Simulation summary

HISS gives černýite (CCdTS) a computed E_gap of 1.81 eV. Experimentally, it has a band gap of 1.4 eV (tetragonal).
CAM-B3LYP predicts that intermetallic Be4IrIn (F-43m) has a computed E_gap of 2.57 eV.
HISS gives dirubidium tetrachlorochromate (Rb2CrCl4) (I4/mmm) (remark: doubtful) a computed E_gap of 2.50 eV.
PBEsol+D3(BJ) predicts that Ga2PSb (Cm) has a computed E_gap of 0.00 eV.
HLE17 gives monoclinic hafnium dioxide (P21/c) a computed E_gap of 4.32 eV. Experiment gives it a band gap of 5.8 eV (monoclinic).
HSE03 gives intermetallic BaLaPt4 (F-43m) a computed E_gap of 0.00 eV.
HSE06 predicts that orthorhombic potassium niobium oxide (+2.25% [001]/[100] shear strain) has a computed E_gap of 3.53 eV.
PBEsol+SOC predicts that ZrHfNbN3 (P3m1) has a computed E_gap of 0.00 eV.
HSE06 gives LiSr2CuO4 (P4/mmm) (remark: doubtful: two programs disagree under PBEsol) a computed E_gap of 1.88 eV.
HSE06 gives TaIrGe (F-43m) (-2% biaxial strain in the (110) plane) a computed E_gap of 1.49 eV. Measurements on unstrained TaIrGe (cubic half-Heusler (LiAlSi-type), F-43m) find a band gap of 1.64 eV (ceramic, 300 K, UV-vis diffuse reflectance).
DD-r2SCANH+SOC gives Cd3ZnTeS3 (Pmm2) a computed E_gap of 1.96 eV.
rMS-RPBEl predicts that rubidium palladium arsenide (Rb2PdAs2) (Cmcm) has a computed E_gap of 1.02 eV.